tetragonal SrZn$_{2}$P$_{2}$ (I4/mmm) by WC (remark: doubtful: the gap is so narrow that the bands may be crossed or inverted) → calculated smallest direct gap 0.562 eV; vs lab value: SrZn2P2 (P-3m1): smallest direct gap 1.89 eV (powder, diffuse reflectance)